Simulation summary

Formula; Space group; Theory; Remark; Formation energy from the elements [eV per atom]; experimental value
La2ScAlO6; P-6m2; DFT-PBEsol; -; -2.96; -
B5Al3P5As3; P3m1; PET-OMAD-S (machine-learned potential); -; -0.13; -
ordered Zn0.25Hg0.75Se; Cm; PET-OMat-S+D3(BJ) (machine-learned potential); -; -0.26; -
BaInGe; C2/m; DFT-PBEsol; -; -0.56; -
Sb2Se3; Fdd2; SevenNet-0 (machine-learned potential); doubtful: it relaxed to a cell whose proportions differ from the given one's by over 8%; -0.20; Sb2Se3 (Pnma): formation enthalpy -128 kJ/mol, or -0.265 eV per atom (at 298.15 K, by direct synthesis calorimetry)
Ta3VC2Si2; Pm; DFT-r2SCAN; -; -0.49; -
TiTaMoIr; F-43m; PET-OMat-S (machine-learned potential); -; -0.57; -
NaLiMgS2; P3m1; DFT-r2SCAN; -; -1.55; -
Cu2Ga2S3Te; P3m1; rVV10; -; -0.30; -
Zr2FeZn3; R-3m; MACE-MPA-0 (machine-learned potential); -; -0.21; -
TiRu4; I4/m; DFT-PBEsol; -; -0.11; -
Hf3W2; R-3m; DFT-PBEsol; -; 0.05; -